Simulation summary

hexagonal BaSi4O9 (#188) (temperature: 300) was studied in r²SCAN, where its lattice thermal conductivity along the most conductive direction at 300 K (BTE, r2SCAN) equals 8.46 W/m·K, its isotope-pure κph at T = 300 K, averaged over directions (BTE, r2SCAN) equals 5.15 W/m·K, its 4ph scattering rate Γ_4ph normalised by the total rate for heat-carrying modes at 300 K (BTE with r2SCAN force constants) equals 9.5 %, its phonon mean free path at 50% cumulative lattice thermal conductivity at 300 K (BTE, r2SCAN) equals 7.5 nm, its lattice thermal conductivity κa at 300 K from r2SCAN BTE calculations equals 3.35 W/m·K and its b-axis lattice thermal conductivity at 300 K from the Boltzmann transport equation with r2SCAN equals 3.35 W/m·K.

Within r²SCAN, IrGe (P63/mmc) is found to have an enthalpy of formation of -0.28 eV per atom. As measured, IrGe (Pnma) has a formation enthalpy of -66.21 kJ/mol (direct synthesis calorimetry).

Within r²SCAN, monoclinic Sc4TiC4 (#12) is found to have a density ρ of 3.68 g cm⁻³, an energy above the lowest-energy combination of other phases of 119 meV atom⁻¹, an atomization energy per atom of 6.29 eV per atom and a total DOS at the Fermi energy of 0.38 per eV per atom.

K4PtHf4O12 (P-3m1) was studied in r²SCAN, where its density ρ equals 7.21 g cm⁻³, its energy above the lowest-energy combination of other phases equals 23 meV atom⁻¹ and its atomization energy per atom equals 6.04 eV per atom.